First-principles data

According to PET-OMat-S+D3(BJ) (machine-learned potential), Bi2Sb2S3Se3 [R3m] (at 1 GPa) has an average volume per atom of 25.4 Å^3/atom.
At the GGA-PBEsol level, TaNbW2Mo2 [Amm2] (-1.6% biaxial strain in the (100) plane) shows a cell parameter a of 3.216 Å, a unit-cell parameter b of 4.448 Å, a lattice parameter c of 13.24 Å, a ρ_calc of 14.61 g/cc, a mean NN distance of 2.702 Å and a distance from molybdenum to the closest atom in its first coordination shell of 2.681 Å.
At the GGA-PBE level, Y6CoNi [Pmc21] shows a calculated band gap on the k-point mesh, which may exceed the true gap (0 if below 0.1 eV) of 0.00 eV.
At the PBEsol+D3 level, K5ClBr4 [I4/mmm] shows an elastic constant C13 of 4.48 GPa, an elastic constant C33 of 38.34 GPa, an elastic constant C44 of 4.85 GPa, a Poisson's ratio from the Hill-averaged bulk and shear moduli of 0.277, an aggregate compressional wave velocity V_P of 3.152 km s⁻¹ and a polycrystalline transverse sound velocity of 1.751 km s⁻¹.
At the mBJ level, LuYTa2O8 [P2] shows a calculated smallest direct gap of 5.601 eV.
According to GGA-PBE, tetragonal La2CoO4 [I4/mmm] has an average volume per atom of 13.4 Å^3/atom. Experiment gives La2CoO4 (Cmce) a volume of 13.50 Å³/atom (diffraction).
According to GGA-PBEsol, La4PdNiO8 [C2/m] (remark: not the ground state; doubtful: it includes the strain energy of another functional's geometry) has an E_form of -2.58 eV/atom.
According to MACE-MPA-0 (machine-learned potential), CsGaRe2O6 [P4/mmm] has an arithmetic mean of the Voigt and Reuss shear moduli of 57.97 GPa, an isotropic Young's modulus in the Voigt–Reuss–Hill (VRH) scheme of 153.8 GPa, an elastic constant C11 of 218.0 GPa, an elastic constant C12 of 97.69 GPa, an elastic constant C13 of 81.79 GPa and an elastic constant C33 of 411.4 GPa.
At the GGA-PBE level, GaAlSb2 [P-4m2] (-2% biaxial strain in the (001) plane) shows an out-of-plane strain normal to (001) of 1.769 %.
According to GGA-PBEsol, RuCo2TiSi8 [Pmmm] has a D(E) averaged from about 0.4 eV below to about 0.4 eV above E_F of 0.328 states/eV per atom.
According to GGA-PBE, SnSi5Ge6 [Cm] (-2.4% uniaxial strain along [100]) has an average volume per atom of 22.9 Å^3/atom.
At the GGA-PBE level, CdHgSe2 [P-4m2] (+1% biaxial strain in the (001) plane) shows a cell parameter a of 4.457 Å, a lattice parameter c of 6.124 Å, a ρ_calc of 6.428 g/cc, a mean NN distance of 2.698 Å, a distance from selenium to the closest atom in its first coordination shell of 2.692 Å and a maximum first-shell Se–neighbour separation r_max of 2.716 Å.